MACE-MPA-0+D3(BJ) (machine-learned potential) predicts that Hf3ZrS2Se6 (space group P3m1) (remark: without LO-TO splitting) has a highest zone-center phonon of 305 cm⁻¹.
MACE-MPA-0 (machine-learned potential) gives ordered Sc₀.₈Al₀.₂N (space group I4/m) a shear modulus (Hill average) of 150.4 GPa, a Young's modulus (Hill average) of 365.6 GPa, an elastic constant C11 of 405.4 GPa, an elastic constant C12 of 121.8 GPa, an elastic constant C13 of 122.8 GPa and an elastic constant C33 of 380.1 GPa.
LDA gives rock-salt InAs (space group Fm-3m) a Poisson's ratio (Hill average) of 0.319, a longitudinal speed of sound in a polycrystal of 4.077 km/s, a transverse speed of sound in a polycrystal of 2.103 km/s and an elastic Debye temperature of 249.6 K. As measured, InAs (F-43m) has a Poisson's ratio of 0.282 (isotropic average of measured elastic constants), a longitudinal speed of sound of 4.2 km/s and a transverse speed of sound of 2.35 km/s. As measured, InAs (sphalerite, F-43m) has a Debye temperature of 249 K.
r2SCAN+D3(BJ) predicts that C₄H₄GaI₃N₂ (space group P1̄) ((001)-plane biaxial strain: -1.6%) has a longest distance from H to its first shell of neighbours of 1.083 Å and a strain normal to the (001) plane of 1.322 %.
r²SCAN gives CuIn6Sb2 (space group P-62m) a volume of 25.5 Å³ per atom.
MACE-MPA-0 (machine-learned potential) gives InBi (indium monobismuthide) (space group P4/nmm) (+4.5% equibiaxial strain in (100), other strain components zero) an energy relative to the unstrained cell of 15.75 meV/atom and a mean in-plane stress, positive in tension of 1.548 GPa.
PBEsol+SOC gives As₂Ba₂MnO₂Zn₂ (space group I4/mmm) (magnetic moments reversed on every other (001) plane) a magnetic moment of 0.00 μB per atom.
r²SCAN predicts that ordered Zn₀.₈Hg₀.₂O (space group C2/m) has a formation energy of -1.23 eV per atom.
r²SCAN gives BrCl₅Cs₂Ge (space group I4mm) a shear modulus (Hill average) of 6.68 GPa, a Young's modulus (Hill average) of 16.97 GPa, an elastic constant C11 of 22.79 GPa, an elastic constant C12 of 5.90 GPa and an elastic constant C13 of 9.05 GPa.
r²SCAN gives HfIn₂Rh₄Si (space group P4/mmm) a volume of 15.6 Å³ per atom.
PBEsol gives Rh2O3(II)-type Fe2O3 (space group Pbcn) (-2.25% biaxial strain in the (100) plane, other dimensions held) a calculated band gap of 0.00 eV. Experiment gives unstrained Fe2O3 (hematite (corundum type), R-3c) a band gap of 2.0 eV (literature experiment).
MACE-MPA-0 (machine-learned potential) predicts that Sn5Ge3O8 (space group P4mm) (P4mm order with 33% unlike pairs) (remark: doubtful: it includes the strain energy of another functional's geometry) has a formation energy of -1.26 eV per atom.
BEEF-vdW gives NaNbO₆PbSr (space group F4̄3m) a lowest optical phonon at the zone centre (negative if imaginary) of -165.3 cm⁻¹.
r2SCAN+D3(BJ) gives Bi₃SbSe₂Te₄ (space group Pm) (remark: doubtful) an extinction coefficient at 589 nm of 2.947.
optB88-vdW predicts that F₆PdTa (space group Fm3̄m) (under 2 GPa) has a calculated band gap of 0.00 eV.
PBEsol gives Au₂CuGa₄ (space group C2/m) (under 1 GPa) a volume of 17.0 Å³ per atom.